Computed values

- PdPbF₆ in R3̄m: PET-MAD-S 1.6 (machine-learned potential) shear modulus (Hill average) 21.49 GPa, Young's modulus (Hill average) 58.12 GPa, elastic constant C11 79.68 GPa, elastic constant C12 55.55 GPa, elastic constant C13 46.20 GPa, elastic constant C33 150.0 GPa
- Al3P2Sb in P-4m2: r²SCAN+SOC volume 23.2 Å³/atom
- BeMgCd₂Te₄ in P4̄2m, +0.8% biaxial strain parallel to (001): GGA-PBEsol computed smallest direct gap 1.498 eV
- NbTi₂Ru in P4/mmm: rev-vdW-DF2 computed band gap 0.00 eV
- HfCu₄Ga in F4̄3m: r²SCAN formation energy -0.13 eV/atom
- Al5N2As3 in R3m: SevenNet-0 (machine-learned potential) (remark: without LO-TO splitting) highest zone-center phonon frequency 637 cm-1
- LuHf₂Ir₃Co₃In₃ in Imm2: r²SCAN (remark: not the ground state) density of states within about 0.4 eV of the Fermi level 0.403 states/eV per atom, spin polarisation near the Fermi level 22.26 %, highest zone-centre vibration of the computed cell 202.6 cm⁻¹, largest spin moment on one atom 1.324 μB, energy of mixing from LuIrCoIn and HfIrCoIn in the F-43m structure -25.33 meV/atom
- Ag₂CdSiS₂Se₂ in Fmm2: r²SCAN formation energy -0.49 eV/atom
- In6P3As2Sb in P3m1: PET-MAD-S 1.6 (machine-learned potential) (remark: without LO-TO splitting) highest zone-center phonon frequency 320 cm-1
- B20 RhSn: HSE06 formation energy -0.67 eV/atom
- ordered Mg₀.₅Zn₀.₅O in R3m, 2 GPa: ωB97X computed smallest direct gap 8.431 eV; vs experimental value: Mg0.5Zn0.5O (alloy, P63mc): band gap 4.5 eV (film)
- Li₂MgGeSe₄ in I4̄: WC hole mass (harmonic mean over directions) 0.507 m_e
- Sc₄Cu₃ in R3̄m: r²SCAN density 4.698 g/cm³, mean distance to the nearest neighbour 2.751 Å, lattice constant a 4.550 Å, lattice constant c 21.91 Å, mean distance from the Cu site to its 8 nearest neighbours 2.785 Å
- RbMgScCl₆ in P312: GGA-PBEsol elastic constant C33 18.08 GPa, elastic constant C44 6.97 GPa, Poisson's ratio (Hill average) 0.308, longitudinal speed of sound in a polycrystal 3.475 km/s, transverse speed of sound in a polycrystal 1.829 km/s, elastic Debye temperature 197.7 K
- Li₂GeF₆ in P3̄1m: r²SCAN+rVV10 formation energy -2.99 eV/atom
- Sr2IrCuN2 in Pmmm: GGA-PBEsol elastic Debye temperature 339.6 K
- inverse Heusler Fe₂CoSi in F4̄3m, +0.75% biaxial strain parallel to (001): GGA-PBEsol density of states within about 0.2 eV of the Fermi level 0.415 states/eV per atom, mean Fermi velocity 4.025 10⁵ m/s, spin polarisation near the Fermi level 45.99 %, largest spin moment on one atom 2.629 μB, energy relative to the unstrained cell 0.954 meV/atom, mean in-plane stress, positive in tension 1.903 GPa
- TiNiIrSn in I4̄m2: AM05 largest spin moment on one atom 0.408 μB
- RbKAuAs in Ama2: PET-OMAD-S (machine-learned potential) lowest optical phonon at the zone centre (negative if imaginary) 45.02 cm⁻¹
- zinc-blende CdSe in F4̄3m, +3% [110] uniaxial strain, lateral dimensions fixed: PBE0 computed smallest direct gap 2.011 eV, energy relative to the unstrained cell 6.098 meV/atom, uniaxial stress, positive in tension 2.242 GPa; vs experimental value: unstrained CdSe (sphalerite, F-43m): band gap 1.7 eV (300 K, direct)
- Sc2ZnAl in P4/mmm, +3% biaxial strain in the (110) plane, other dimensions held: HSE06 computed band gap 0.00 eV
- Ba₂LaNbO₆ in C2/m: LDA computed band gap 3.12 eV
- SrBaNBr in R3̄m: PET-MAD-S 1.6+D3(BJ) (machine-learned potential) formation energy -1.64 eV/atom
- AuIn in I4₁/amd: WC computed band gap 0.00 eV; vs experimental value: AuIn (phase not stated): band gap 0 eV (a metal, no gap)